Computed values

According to r²SCAN, a neutral missing Si atom (v_Si) (site 3 of 3) in Ni2Co2Si3Ge5 in Cm (36-atom cell, from the pure elements) has a defect formation energy of 1.33 eV.
According to r2SCAN+rVV10, CoBaSi in P4/nmm has a density of states within about 0.2 eV of the Fermi level of 0.494 states/eV per atom, a spin polarisation near the Fermi level of -35.25 % and a largest spin moment on one atom of 0.047 μB.
According to BEEF-vdW, a Ti-on-Hf substitution (Ti_Hf) in Pd4HfCa3 in P4/mmm (1 in 4) has a substitution energy of 0.57 eV.
At the r2SCAN+D3(BJ)-ATM level, an As-on-Ge substitution (As_Ge) in orthorhombic calcium metagermanate perovskite (1 in 8) shows a substitution energy of 2.94 eV.
At the HSE06 level, the (100) surface of In6Ir4Ba in I-42m (10.5 Å film) shows a work function of 3.99 eV.
According to r²SCAN, the (100) surface of AlAu in Pnma (6.2 Å film) has a density of states within about 0.2 eV of the Fermi level of 0.299 states/eV per atom.
According to HSE06, a Rh-on-Zn substitution (Rh_Zn) in ilmenite-type zinc tin trioxide (1 in 8) (remark: doubtful: a missing or small moment may come from starting with too little spin, or none) has a theoretical widest gap near the Fermi level of 2.144 eV and a theoretical gap between filled and empty levels of 0.000 eV. In experiments on undoped ZnSnO3 (R-3), the optical gap is 3.7 eV (at an unstated temperature, by optical absorption).
At the PET-OMAD-S (machine-learned potential) level, VGa2Al8 in P-1 shows a bulk modulus of 85 GPa.
At the LDA level, a Ba-on-Sr substitution (Ba_Sr) (site 2 of 2) in Cu4Sr3As4 in P-3m1 (1 in 9) (remark: doubtful: it includes the strain energy of another functional's geometry) shows a substitution energy of 0.28 eV.
At the SevenNet-0 (machine-learned potential) level, the (010) surface of CdCa2Sb2 in Pnma (9.2 Å film) shows a surface energy of 0.58 J/m².
At the HSE06 level, a neutral Al antisite on the Ag site (Al_Ag) in Al3AgTa2 in P6_3/mmc (36-atom cell, from the pure elements) (remark: doubtful: it includes the strain energy of another functional's geometry) shows a defect formation energy of -0.15 eV.
According to r2SCAN+SOC, the (010) surface of Sn2Ta in Fddd (7.3 Å film) has a work function of 4.18 eV.